Simulation summary

PBE+SOC gives Rb2SbBr6 [Fm-3m] (-3% biaxial strain in the (001) plane) a density of states within about 0.2 eV of the Fermi level of 0.312 states/eV per atom. LAK gives gallium antimonide (GaSb) [I-4m2] (-0.75% uniaxial strain along [110]) a density of states within about 0.2 eV of the Fermi level of 0.391 states/eV per atom, a mean Fermi velocity of 11.94 10⁵ m/s, an energy relative to the unstrained cell of 0.335 meV/atom and a uniaxial stress, positive in tension of -0.607 GPa. GGA-PBE gives silver lithium oxide (AgLiO) [P63/mmc] (remark: doubtful) a density of states within about 0.2 eV of the Fermi level of 0.138 states/eV per atom. GFN1-xTB (tight binding) gives CSi3 [R3m] (-1.2% biaxial strain in the (0001) plane) a density of states within about 0.2 eV of the Fermi level of 0.139 states/eV per atom, an energy relative to the unstrained cell of 3.203 meV/atom and a mean in-plane stress, positive in tension of -2.443 GPa. When TaC (Fm-3m) is measured, the plasma energy is 7.9 eV (fit to optical phase data). GGA-PBE gives TaC [P-62m] a density of states within about 0.2 eV of the Fermi level of 0.639 states/eV per atom, a Drude plasma energy (mean over directions) of 3.052 eV, a Drude plasma energy (in the basal plane) of 2.985 eV, a Drude plasma energy (along c) of 3.182 eV, a resistivity times mean free path, ρλ (mean over directions) of 13.49 10⁻¹⁶ Ω m² and a resistivity times mean free path, ρλ (in the basal plane) of 14.62 10⁻¹⁶ Ω m². GGA-PBE predicts that a 2D slab of ordered Ta0.5Nb0.5SSe (-0.8% biaxial strain in its plane) has a density of states within about 0.2 eV of the Fermi level of 0.520 states/eV per atom. AM05 gives Ag2PdSiO4 [I-4m2] a density of states within about 0.2 eV of the Fermi level of 0.335 states/eV per atom. r²SCAN gives cobalt nickel silicide (CoNi3Si4) [R3] (+2% biaxial strain in the (0001) plane) a density of states within about 0.2 eV of the Fermi level of 0.274 states/eV per atom. r²SCAN gives ZnAg3 [Cmmm] a density of states within about 0.2 eV of the Fermi level of 0.216 states/eV per atom and a mean Fermi velocity of 12.27 10⁵ m/s. r²SCAN gives palladium aluminum lead bromide (Pd3AlPb2Br2) [Imm2] (at 1.5 GPa) a density of states within about 0.2 eV of the Fermi level of 0.336 states/eV per atom. r²SCAN predicts that TaGeSi [I4mm] (+0.75% biaxial strain in the (001) plane) has a density of states within about 0.2 eV of the Fermi level of 0.269 states/eV per atom and a mean Fermi velocity of 8.151 10⁵ m/s. GGA-PBEsol gives NiCu3 [Cmmm] (+2.4% biaxial strain in the (100) plane) a density of states within about 0.2 eV of the Fermi level of 0.489 states/eV per atom, a mean Fermi velocity of 5.124 10⁵ m/s, an energy relative to the unstrained cell of 11.06 meV/atom and a mean in-plane stress, positive in tension of 6.963 GPa. GGA-PBEsol predicts that ordered Ta0.5Nb0.5N [P-6m2] (-2% biaxial strain in the (0001) plane) has a density of states within about 0.2 eV of the Fermi level of 0.181 states/eV per atom and a mean Fermi velocity of 4.012 10⁵ m/s. LAK gives MnBC [P-6m2] a density of states within about 0.2 eV of the Fermi level of 0.144 states/eV per atom, a spin polarisation near the Fermi level of -35.34 % and a largest spin moment on one atom of 3.786 μB. revTPSS predicts that gold gallium antimonide (Au3Ga3Sb2) [Pmm2] has a density of states within about 0.2 eV of the Fermi level of 0.389 states/eV per atom. GGA-PBEsol gives potassium yttrium nickel oxide (KYNiO3) [Imm2] (on the lattice of KYPdO3) (remark: doubtful) a density of states within about 0.2 eV of the Fermi level of 0.391 states/eV per atom.